AuGaSSe (R3m) (lattice parameters set to InGaSSe values) was studied in r²SCAN+D3(BJ), where its mean density of states in a window of roughly ±0.2 eV centred on EF equals 0.560 states/eV per atom. the Nb-Pt compound Nb4Pt (I4/m) was studied in HSE12s, where its mean density of states in a window of roughly ±0.4 eV centred on EF equals 0.692 states/eV per atom. the calcium scandium oxide CaSc2O4 (Cmcm) was studied in DD-PBE0+SOC, where its computed min. direct gap equals 5.325 eV. the silver zinc aluminum sulfide AgZn2AlS4 (I-42m) was studied in PET-MAD-S 1.6 (machine-learned potential), where its C44 equals 35.58 GPa, its highest Γ-point phonon frequency of the simulation cell equals 435.9 cm^-1, its VRH Poisson's ratio equals 0.337, its polycrystalline longitudinal sound velocity equals 5.105 km/s, its transverse elastic wave velocity in the polycrystal equals 2.534 km/s and its Debye characteristic temperature from elastic data equals 309.8 K. Within TM, Mg3NSb (Pm-3m) is found to have a computed E_gap of 0.78 eV. Experimentally, Mg3NSb (Pm-3m) has a smallest direct gap of 1.3 eV (film, 295 K, optical absorption onset). Within r²SCAN, the cesium rubidium gold oxide CsRbAu2O4 (Amm2) is found to have a mean separation ⟨d⟩ between cesium and its 6 closest neighbors of 3.037 Å. Within HSE, the potassium tin sulfide KSnS3 (P-1) (biaxial ε∥ = -3%, (001) plane) is found to have a computed E_gap of 2.38 eV. BeCd3S2Te2 (Fmm2) was studied in GGA-PBEsol, where its bulk modulus B equals 54 GPa. Sr2Ru4Si3Ge (Amm2) (pressure: 2.5 GPa) was studied in GGA-PBEsol, where its computed E_gap equals 0.00 eV. KNO2 (C2) was studied in GAM, where its cell volume per atom equals 18.7 Å3/atom. As measured, KNO2 (Cm) has a volume of 18.41 Å³/atom (diffraction). B2Al2NAsP2 (C2) was studied in r²SCAN, where its cell volume per atom equals 13.8 Å3/atom. the Ni-Cu-Sn compound Ni2CuSn (I4/mmm) (biaxial ε∥ = +1%, (001) plane) was studied in GGA-PBEsol (remark: without LO-TO splitting), where its maximum zone-center phonon frequency (no LO-TO splitting) equals 246 cm^-1. InGaAlP3 (Cm) was studied in GGA-PBEsol, where its static relative permittivity equals 12.4. the Nb-Ru-Mo compound NbRu4Mo (P-6m2) (lattice parameters set to NbW4Mo values) was studied in r²SCAN+rVV10 (remark: doubtful: the average over energy may be far from the value at the Fermi level itself, and can even change the other way), where its mean density of states in a window of roughly ±0.2 eV centred on EF equals 0.503 states/eV per atom. Within HSE, Mg2GeSiP4 (I-4) is found to have a wavenumber of the lowest-lying optical phonon at the Brillouin zone centre (negative if imaginary) of 123.2 cm^-1. Al2AsSb (P3m1) was studied in GGA-PBEsol, where its Debye characteristic temperature from elastic data equals 316.1 K. Ba2AuCu (P4/mmm) was studied in GGA-PBEsol, where its bulk modulus B equals 33 GPa. Within OFR2, the Sr-Ca-Mg-Ga compound SrCaMgGa (F-43m) is found to have a cell volume per atom of 28.4 Å3/atom. MgSc2GeO6 (P-3m1) (biaxial ε∥ = -1.6%, (0001) plane) was studied in SevenNet-l3i5 (machine-learned potential) (remark: without LO-TO splitting), where its maximum zone-center phonon frequency (no LO-TO splitting) equals 786 cm^-1. the lead zinc mercury sulfide PbZn2HgS4 (I-42m) was studied in r²SCAN, where its ε∞ (isotropic average) equals 6.758 and its polarization-averaged long-wavelength refractive index equals 2.600. the Co-Ni-Cu compound CoNi3Cu2 (P3m1) was studied in GGA-PBEsol, where its transverse elastic wave velocity in the polycrystal equals 3.126 km/s and its Debye characteristic temperature from elastic data equals 473.0 K. the Mg-Ag-Al compound MgAg2Al2 (C2/m) (biaxial ε∥ = +2.4%, (001) plane) was studied in r²SCAN+SOC (remark: doubtful), where its ΔE vs. the undeformed cell equals 6.310 meV per atom. rhombohedral KNbO3 (uniaxially strained by -1.5% along [1-100]) was studied in GGA-PBEsol, where its static relative permittivity equals 95.7. When unstrained KNbO3 (Amm2) is measured, the static permittivity is 1000 (component relevant to r42). Sc6TaSbO2 (Fm-3m) was studied in SevenNet-0 (machine-learned potential), where its cell volume per atom equals 18.0 Å3/atom. Within r²SCAN+D3(BJ), Sb2S2Se (R-3m) is found to have a computed E_gap of 0.66 eV. In the lab, Sb2S2Se (alloy, Pnma) shows a band gap of 1.42 eV (film, optical transmission). MgBiS2Br (C2/m) was studied in GGA-PBEsol, where its shear modulus (VRH average) equals 25.74 GPa, its aggregate Young's modulus Y (VRH) equals 64.52 GPa, its VRH Poisson's ratio equals 0.253, its polycrystalline longitudinal sound velocity equals 3.797 km/s, its transverse elastic wave velocity in the polycrystal equals 2.183 km/s and its Debye characteristic temperature from elastic data equals 253.1 K. Within HSE, the W-Cr-Mo compound W2Cr3Mo (Amm2) is found to have a cell volume per atom of 13.5 Å3/atom. Within HSE, ZrRuAg2 (I4/mmm) is found to have a formation enthalpy of -0.14 eV/atom. the Rh-Ir-Al compound RhIr4Al5 (P4/mmm) was studied in HSE, where its mean density of states in a window of roughly ±0.2 eV centred on EF equals 0.144 states/eV per atom. Within PET-MAD-S 1.6 (machine-learned potential), InGa3As3N (Pm) (remark: without LO-TO splitting) is found to have a maximum zone-center phonon frequency (no LO-TO splitting) of 541 cm^-1. Within HSEsol, Sr2AgAl (Fm-3m) is found to have a mean density of states in a window of roughly ±0.2 eV centred on EF of 0.670 states/eV per atom and a ⟨vF⟩ of 5.418 10⁵ m/s. Within HSE, Mg2SnGeAs4 (I-4) is found to have a lattice parameter along the a axis of 6.026 Å, a cell parameter along the c axis of 11.54 Å, a crystal density of 4.278 g/cc and an average nearest-neighbor distance of 2.507 Å.